Calculated properties

compound; space group; case; experiment; method; remark; volume [Å³ per atom]
ScGaAl6N8; #12; -; -; PBEsol; -; 8.9
Hf2Ti3CN4; #12; -; -; PET-OMat-S (machine-learned potential); -; 10.7
AlGa3N2Sb2; #8; pressurized to 3 GPa; -; SevenNet-l3i5 (machine-learned potential); doubtful: it relaxed to a cell whose proportions differ from the given one's by over 8%; 16.7
LaSb5O12; #166; -; volume = 13.96 Å³/atom (293 K, diffraction); MACE-MPA-0 (machine-learned potential); -; 14.6
GaSc4Al2N7; #107; +2.25% isotropic strain within the (110) plane; -; PET-MAD-S 1.6+D3(BJ) (machine-learned potential); -; 10.5
AlInN2; P4/mmm; -; -; PET-OMat-S (machine-learned potential); -; 11.0
PtTe; R-3m; -; volume = 22.65 Å³/atom (diffraction); PBE+D3(BJ); -; 22.2
Mg3Sn2O7; Cmc21; -; -; MACE-MPA-0 (machine-learned potential); -; 11.5
Cd4STe3; Pmm2; -; -; Stillinger-Weber (force field); -; 31.5
hexagonal La2O3; #164; -; La2O3 (Ia-3): volume = 18.62 Å³/atom (diffraction); r2SCAN+D4; -; 16.2
NiRu; P4/mmm; -; -; PET-OMat-S (machine-learned potential); -; 12.3
WGeSi; #8; -; -; PBEsol; -; 14.1
HgTe; #216; -; volume = 34.01 Å³/atom (diffraction); LAK; -; 38.0
Pb2HfTiO6; #99; -; -; PBE; -; 13.8
Ag3I2Br; #187; -; -; PET-OMAD-S (machine-learned potential); -; 26.1
LiRuIn2; #225; +4.5% isotropic strain within the (110) plane; unstrained LiRuIn2 (Fm-3m): volume = 16.69 Å³/atom (diffraction); SevenNet-0 (machine-learned potential); -; 18.2
HfMoCN; #156; -; -; PET-OMAD-S (machine-learned potential); -; 11.0
MoP; P-6m2; at 3 GPa; MoP (P-6m2) at ambient pressure: volume = 14.35 Å³/atom (diffraction); SevenNet-0 (machine-learned potential); -; 14.4
Ba2SrZr3O9; Cmmm; at 20 GPa; -; PBEsol; -; 13.2
Ta2ZrN3; #187; -; -; PBE; -; 11.4
CoAl4; #68; -; -; PBEsol; -; 16.2
LuYAl2O6; P4/mmm; at 4 GPa; -; r2SCAN; -; 9.6
In2Ga3AlN6; P3m1; -; -; SevenNet-l3i5 (machine-learned potential); -; 13.0
RbFeNb2O7; #26; -; -; PBE+U; -; 13.9
SnGeS2; P4/mmm; -; -; MACE-MPA-0 (machine-learned potential); -; 22.7
HfPtS2Se2; #156; -; -; MACE-MPA-0+D3(BJ) (machine-learned potential); -; 21.4
KNaO; #216; -; -; r2SCAN; -; 18.1
epsilon-FeSi; -; -; -; PBEsol; -; 10.8
SiGe; Imm2; -; -; PBEsol; -; 21.4
MnP-type NiSi; Pnma; -1.2% biaxial strain in the (001) plane; unstrained NiSi (Pnma): volume = 12.15 Å³/atom (diffraction); MACE-MPA-0 (machine-learned potential); -; 11.9
GaSb; I-4m2; -; -; optB88-vdW; -; 25.4
NbC; P63/mmc; at 10 GPa; NbC (Fm-3m) at ambient pressure: volume = 11.16 Å³/atom (diffraction); r2SCAN; -; 11.5